DFT-PBEsol gives the point defect Mo(Sc) (site 2 of 2) in P1 Sc6 Se2 Te3 in C2/m (1 in 18) a substitution energy E_sub of 3.5 eV.
DFT-HSE06 gives the point defect Mn(Bi) in As2 Bi1 La4 Se1 in P2/m (1 in 4) (remark: doubtful: it includes the strain energy of another functional's geometry) a substitution energy E_sub of 4.0 eV.
SOGGA predicts that Ga12 Sc3 Zr1 in P4/mmm has a density of states within about 0.4 eV of the Fermi energy of 0.367 states/eV per atom.
r2SCAN+D4 gives the point defect Oᵢ⁰ in Mg1 O8 S2 Sr1 in R3̄ (48-atom cell, from the pure elements) a defect formation energy of 2.9 eV.
DFT-HSE06 gives Ba2Sr2PbGeS8 in Pm a theoretical bandgap of 2.3 eV.
optPBE-vdW gives the point defect P(O) (site 1 of 2) in Bi2 Cd1 O6 Pb1 in R3 (1 in 24) a M_tot per cell of 0.999 μ_B and a maximum atom-resolved spin moment of 0.249 μ_B.
DFT-r2SCAN gives In6 Ir1 S1 Se2 in P1 a density of states within about 0.4 eV of the Fermi energy of 0.216 states/eV per atom.
DFT-PBEsol predicts that Y6AsPSb4 in Cmmm has a volume per atom of 27 A^3/atom.
PBEsol+DMFT gives the (110) face of Hf3 Ir2 Mn1 in P4/mmm (4.6 Å film) a maximum dynamically screened moment of a d shell in the paramagnetic state of 2.525 μ_B and a max. instantaneous d moment of 2.995 μ_B.
SOGGA gives the (001) face of Au2 Nb1 in Cmcm (4.8 Å film) a density of states within about 0.2 eV of the Fermi energy of 0.423 states/eV per atom.
DFT-HSE06 predicts that a neutral Ba vacancy in Ba2IrO4 in P4/mmm (28-atom cell) (remark: not the ground state) has a theoretical maximum gap around the Fermi energy of 0.749 eV, a theoretical E_LUMO − E_HOMO of 0.000 eV, a M_tot per cell of 10 μ_B and a maximum atom-resolved spin moment of 1.135 μ_B. Measurements on Ba2IrO4 (I4/mmm) find a band gap of 0.11 eV (film, 295 K, optical absorption edge).
HISS gives the (010) face of Cd1 Ga1 N1 O1 in Pca2₁ (13.8 Å film) an ionization energy of 5.7 eV.
DFT-HSE06 predicts that the (100) face of Ca1 La1 Zn1 in I4mm (7.2 Å film) has a theoretical bandgap of 0.0 eV.
PBEsol+SOC predicts that the point defect V(Pr)⁰ in Cu2 Ge2 Pr1 in I4/mmm (25-atom cell) has a density of states within about 0.4 eV of the Fermi energy of 1.230 states/eV per atom, a M_tot per cell of 8.263 μ_B, a maximum atom-resolved spin moment of 1.874 μ_B and a maximum absolute local orbital moment of 1.555 μ_B.
DFT-r2SCAN predicts that the point defect Zn(Al) (next to 6 Al, 2 Mo, 2 Rh and 2 W) in Al5 Mo1 Rh1 W1 in P4/mmm (1 in 20) has an a-axis length of 3.812 Å, a cell parameter along the c axis of 8.130 Å, a mean distance between the dopant and its 12 nearest neighbours of 2.747 Å and a volumetric strain based on volume per atom of -0.231 %.
DFT-PBEsol predicts that Mn4Ru4Rh4Si3Ge in P-43m has a volume per atom of 13 A^3/atom.
revM06 predicts that Al1 Br8 Cu2 Ga1 in C2 has a theoretical bandgap of 5.6 eV.
DFT (LDA) gives the (100) face of Co2 Ir1 in C2/m (8.9 Å film) a density of states within about 0.2 eV of the Fermi energy of 1.378 states/eV per atom, a spin polarization near the Fermi level of -19.56 % and a maximum atom-resolved spin moment of 1.864 μ_B.
WC gives N4 Sc4 Ti1 in I4/m a density of states within about 0.2 eV of the Fermi energy of 0.383 states/eV per atom.
DFT-HSE06 predicts that the (010) face of Ba1 S3 in Aea2 (8.6 Å film) has a specific surface energy of 0.2 J m-2.
vdW-DF3-opt1 gives Cs1 Sb2 Tl1 Zn2 in P3̄m1 (remark: doubtful: the gap is so narrow that the bands may be inverted) a m_e* of 0.02 m_0.
DFT-HSE06 gives the (112̄0) face of N1 Rh1 Ti2 in R3̄m (4.4 Å film) (remark: doubtful: it includes the strain energy of another functional's geometry) a specific surface energy of 2.4 J m-2.
DFT-PBEsol gives Cd substituting for Sn in Ti5Sn3 in P63/mcm (1 in 12) a substitution energy E_sub of 1.5 eV.
HSEsol gives a (001) slab of Ag2 Ba3 Sn2 (about 8 Å thick (on the ordered crystal's own axes), with Pb for the outermost Sn) a work function Φ of 2.8 eV.